Computed values

BaCu₂B₂ (space group I4/mmm, No. 139) was studied in vdW-DF-cx, where its formation energy from the elements equals 0.22 eV/atom.
RhPt₂Cu (space group Pmmm, No. 47) (at the lattice parameters of CoPt₂Cu) was studied in GGA-PBEsol (remark: without LO-TO splitting), where its highest-frequency Γ mode without LO–TO splitting equals 260 cm^-1.
Ti₄CAs₂N (space group P3̄m1, No. 164) was studied in PET-OMAD-S (machine-learned potential), where its average volume per atom equals 12.7 Å3/atom.
As measured, Si0.5Ge0.5 (diamond-type random alloy, Fd-3m) has a highest zone-centre phonon of 490 cm⁻¹ (film, 300 K, Raman scattering). Within r²SCAN, 2H-Si₀.₅Ge₀.₅ (applied [112̄0]–[0001] shear of +3.6%) (remark: without LO-TO splitting) is found to have a highest-frequency Γ mode without LO–TO splitting of 413 cm^-1.
Within PET-MAD-S 1.6+D3(BJ) (machine-learned potential), Li2CaMgBr5Cl (space group P1) is found to have a VRH shear modulus G of 15.10 GPa, a modulus of elasticity (Hill average) of 38.51 GPa, a frequency of the highest optical mode at Γ in the computed cell of 296.9 cm^-1, a ΔE_mix vs. R3 Li₂CaMgCl₆ and R3 Li₂CaMgBr₆ of 0.469 meV per atom, a Poisson's ratio νH in the Hill approximation of 0.276 and a vL (polycrystal) of 3.753 km/s.
In2CoSn (space group P63/mmc) was studied in PBEsol+DMFT, where its largest long-lived d-shell local moment in the paramagnetic state equals 0.336 μB, its highest instantaneous on-site magnetic moment of the d electrons equals 1.433 μB and its mass enhancement factor equals 1.417.
Within r²SCAN, ordered LiGaS₁.₅Se₀.₅ (space group C2, No. 5) is found to have an electron effective mass m* of 0.35 m_e.
Within r²SCAN, TiCuAl (space group Imma, No. 74) is found to have an average volume per atom of 14.5 Å3/atom.